DFT (r2SCAN) gives intermetallic NbMo (space group Cmmm) a density of states within about 0.4 eV of the Fermi level of 0.659 states/eV per atom.
DFT (r2SCAN) predicts that a silver substitutional on gold in β-AuTi₃ (12.5% Ag substitution) has a lattice constant a of 5.091 Å, a mean distance from the doped site to its 12 nearest neighbours of 2.860 Å and a change in volume per atom of 0.186 %.
In the lab, bulk RuSb2 (Pnnm) shows a band gap of 0.3 eV (powder, 300 K, thermal activation of conductivity). DFT (PBEsol) predicts that the (100) marcasite-type RuSb₂ surface (15.0 Å thick film) has a calculated band gap of 0.0 eV.
EAM (force field) predicts that intermetallic CoAu (space group P4/mmm) has a shear modulus (Hill average) of 48.74 GPa, a Young's modulus (Hill average) of 133.9 GPa, an energy of mixing from Au and Co in the Fm-3m structure of -42.88 meV/atom, a Poisson's ratio (Hill average) of 0.374, a longitudinal speed of sound in a polycrystal of 4.000 km/s and a transverse speed of sound in a polycrystal of 1.794 km/s.
PBE+D3(BJ) gives ordered Bi₂Se₂.₅Te₀.₅ (space group C2/m) a volume of 29 Å³/atom.
PBEsol+D3(BJ) predicts that a neutral vacant aluminum site (4-fold site) in Al₄GeO₈ (space group C2/m) (26-atom host supercell) has a net spin moment of the cell of 3 μB and a largest spin moment on one atom of 0.561 μB.
MACE-MPA-0+D3(BJ) (machine-learned potential) predicts that the (11-20) surface of MgScAlO4 (space group R3m) (6.5 Å film) has a surface energy of 1.5 J/m2.
DFT-LDA predicts that the (111) antifluorite Ir₂P surface (12.9 Å thick film) has a work function of 5.3 eV.
DFT (r2SCAN) gives the (11-20) surface of PbZnS2 (space group R3m) (7.8 Å film) an electron affinity of 3.3 eV.
DFT-LDA predicts that HfZrC (hafnium zirconium carbide) (space group Pmn2₁) has an elastic Debye temperature of 398.5 K.
DFT (r2SCAN) gives the (112̄0) Al₂CO surface (space group P6̄m2) (8.7 Å thick film) (remark: doubtful: it includes the strain energy of another functional's geometry) a surface energy of 1.4 J/m2.
DFT (PBEsol) predicts that the (001) rocksalt LiCl surface (12.7 Å thick film) has a mean distance to the nearest neighbour of 2.498 Å and a distance between the film's outermost nuclei of 10.29 Å.